Calculated properties

Calculations on CoTiO3 (R-3, No. 148) with revTPSS yield a spin moment at the Co site of 2.46 μB. As measured, CoTiO3 (R-3) has an ordered moment of 3.08 μB (ilmenite, for Co, 1.5 K, neutron powder diffraction).
With AM05, we obtain for LaTi2Al20 (Fd-3m, No. 227) a lattice constant a of 14.622 Å. In experiments on it, a = 14.771 Å (298 K, diffraction).
With r²SCAN0, we obtain for marcasite-type RuAs2 a calculated lowest direct bandgap of 2.37 eV.
Calculations on palmierite-type Ba3V2O8 (on the r2SCAN structure) with DD-RSH-CAM with spin-orbit coupling yield a calculated band gap of 7.21 eV. Measurements on Ba3V2O8 (R-3m) find a band gap of 3.8 eV (powder, diffuse reflectance).
Calculations on MoSi2-type Hf2Cu with rev-vdW-DF2 yield a formation energy per atom of -0.17 eV/atom.
With HSE06+D3, we obtain for zinc-blende AlN a calculated lowest direct bandgap of 5.81 eV. Measurements on AlN (F-43m) find a smallest direct gap of 5.93 eV (film, spectroscopic ellipsometry).
With B3LYP, we obtain for antifluorite Mg2Sn a bulk modulus B of 43 GPa. When it is measured, the bulk modulus is 41.3 GPa (Voigt average from measured stiffnesses).
With LAK, we obtain for Tl2TeBr6 (P4/mnc, No. 128) an atomic volume of 34.9 Å^3/atom. Experimentally, it has a volume of 33.10 Å³/atom (diffraction).
Calculations on cubic Mg2Ge with vdW-DF3-opt2 yield a sound velocity, longitudinal of 5.97 km/s, a shear sound velocity of 3.77 km/s and a Debye temperature of 443 K. In experiments on Mg2Ge (Fm-3m), the Debye temperature is 492 K (from elastic constants measured by sound velocities at 80-300 K).
With PBE+D3, we obtain for Eu3Fe5O12 (Ia-3d) a lattice constant a of 12.453 Å. Measurements on Eu3Fe5O12 (Ia-3d) find a = 12.498 Å (garnet).
With LDA, we obtain for ilmenite MgTiO3 a calculated band gap of 3.65 eV. In the lab, it shows a band gap of 3.7 eV (geikielite).
Calculations on Na2Ga2GeS6 (Fdd2, No. 43) (on the r2SCAN structure) with PBEsol with ACBN0's U's yield a calculated band gap of 3.76 eV. Measurements on Na2Ga2GeS6 (Fdd2) find a band gap of 3.1 eV (orthorhombic).